Calculated properties

Co3Cu (P-6m2) was studied in DFT-PBEsol (remark: without LO-TO splitting), where its top optical phonon equals 303 cm⁻¹.
FePdNi2 (R3m, No. 160) was studied in EAM (force field) (remark: without LO-TO splitting), where its top optical phonon equals 283 cm⁻¹.
Within DFT-PBEsol, WSiC2 (R3m, No. 160) (remark: without LO-TO splitting) is found to have a top optical phonon of 781 cm⁻¹.
Within PET-OMat-S (machine-learned potential), gamma-TiCu (P4/nmm) (remark: without LO-TO splitting) is found to have a top optical phonon of 310 cm⁻¹.
InAlTe3 (P63/mmc) was studied in PET-OMat-S (machine-learned potential) (remark: without LO-TO splitting), where its top optical phonon equals 289 cm⁻¹.
InGa2YN4 (P3m1, No. 156) was studied in DFT-PBEsol (remark: without LO-TO splitting), where its top optical phonon equals 660 cm⁻¹.
Cs2CdPbI6 (Fm-3m) was studied in DFT (LDA) (remark: without LO-TO splitting), where its top optical phonon equals 143 cm⁻¹.
ordered Hg0.5Zn0.5S0.5Se0.5 (R3m, No. 160) (ε_biax = +2% in the (0001) plane) was studied in DFT (LDA) (remark: without LO-TO splitting), where its top optical phonon equals 274 cm⁻¹.
Within DFT (LDA), ordered Ba0.5Sr0.5NbO3 (P4/mmm, No. 123) (remark: without LO-TO splitting) is found to have a top optical phonon of 691 cm⁻¹.
BAlAsBi (P3m1, No. 156) was studied in DFT-PBEsol (remark: without LO-TO splitting), where its top optical phonon equals 706 cm⁻¹.
In the lab, BiSbSe2Te (R3m) shows a highest zone-centre phonon of 186.6 cm⁻¹ (5 K, polarised Raman scattering). Within r²SCAN+D3(BJ), BiSbSe2Te (R3m, No. 160) (remark: without LO-TO splitting) is found to have a top optical phonon of 187 cm⁻¹.
Within DFT-PBEsol, Al3InP4 (P-43m) (+1% biaxial strain in the (001) plane, other dimensions held) (remark: without LO-TO splitting) is found to have a top optical phonon of 412 cm⁻¹.
Within PET-MAD-S 1.6 (machine-learned potential), Ga2AsSb (R3m) (on the lattice of In2AsSb) (remark: without LO-TO splitting) is found to have a top optical phonon of 194 cm⁻¹.
cubic LaAlO3 (Pm-3m) (+2.25% shear strain between [001] and [110]) was studied in DFT-PBE (remark: without LO-TO splitting), where its top optical phonon equals 647 cm⁻¹.
pyrochlore lutetium hafnate was studied in DFT-PBEsol (remark: without LO-TO splitting), where its top optical phonon equals 795 cm⁻¹.
CsAgMoS4 (F-43m, No. 216) was studied in PET-OMat-S (machine-learned potential) (remark: without LO-TO splitting), where its top optical phonon equals 483 cm⁻¹.
Ti2SiN (R-3m, No. 166) was studied in PET-OMat-S (machine-learned potential) (remark: without LO-TO splitting), where its top optical phonon equals 587 cm⁻¹.
ordered Ge0.125Si0.875C (P3m1, No. 156) was studied in MACE-MPA-0 (machine-learned potential) (remark: without LO-TO splitting), where its top optical phonon equals 867 cm⁻¹.
Within DFT-PBEsol, CsCl-type MgY (remark: without LO-TO splitting) is found to have a top optical phonon of 229 cm⁻¹.
Mg2ZnO3 (P-6m2, No. 187) was studied in DFT-PBE (remark: without LO-TO splitting), where its top optical phonon equals 570 cm⁻¹.
Experiment gives unstrained C (diamond, Fd-3m) a highest zone-centre phonon of 1332 cm⁻¹ (single crystal, T2g, Raman). Within rev-vdW-DF2, carbon (R-3m, No. 166) (ε_biax = -1.6% in the (0001) plane) (remark: without LO-TO splitting) is found to have a top optical phonon of 1657 cm⁻¹.
Within GFN1-xTB (tight binding), Ti4VCN4 (Immm, No. 71) (remark: without LO-TO splitting) is found to have a top optical phonon of 622 cm⁻¹.
Within DFT (LDA), ordered In0.5Ga0.5Se (R3m, No. 160) (remark: without LO-TO splitting) is found to have a top optical phonon of 271 cm⁻¹.
Measurements on unstrained SiP2O7 (cubic, Pa-3) find a highest zone-centre phonon of 1234 cm⁻¹ (polycrystal, Ag mode, Raman spectroscopy). Within SevenNet-0 (machine-learned potential), silicon diphosphate (P6_3/m, No. 176) (ε_biax = +3% in the (0001) plane) (remark: without LO-TO splitting) is found to have a top optical phonon of 1196 cm⁻¹.
GeSiS4 (I-4) was studied in SevenNet-l3i5 (machine-learned potential) (remark: without LO-TO splitting), where its top optical phonon equals 476 cm⁻¹.
Within PET-OMAD-S (machine-learned potential), ordered AgGa0.5Al0.5S2 (I-4, No. 82) (ε_biax = +1.6% in the (001) plane) (remark: without LO-TO splitting) is found to have a top optical phonon of 421 cm⁻¹.
ZrTa4C5 (R-3m, No. 166) was studied in PET-MAD-S 1.6 (machine-learned potential) (remark: without LO-TO splitting), where its top optical phonon equals 639 cm⁻¹.
Within MACE-MPA-0+D3(BJ) (machine-learned potential), ordered Ca0.5Sr0.5SnO3 (Fm-3m, No. 225) (remark: without LO-TO splitting) is found to have a top optical phonon of 827 cm⁻¹.
In3ClBr2 (P-6m2) was studied in DFT (LDA) (remark: without LO-TO splitting), where its top optical phonon equals 154 cm⁻¹.
ordered Hg0.5Zn0.5S0.5Te0.5 (R3m, No. 160) (4 GPa) was studied in revPBE+D3(BJ) (remark: without LO-TO splitting), where its top optical phonon equals 336 cm⁻¹.
TaSi4C5 (R3m, No. 160) was studied in PET-OMat-S (machine-learned potential) (remark: without LO-TO splitting), where its top optical phonon equals 845 cm⁻¹.
SiH (P-3m1, No. 164) was studied in DFT (LDA) (remark: without LO-TO splitting), where its top optical phonon equals 2117 cm⁻¹.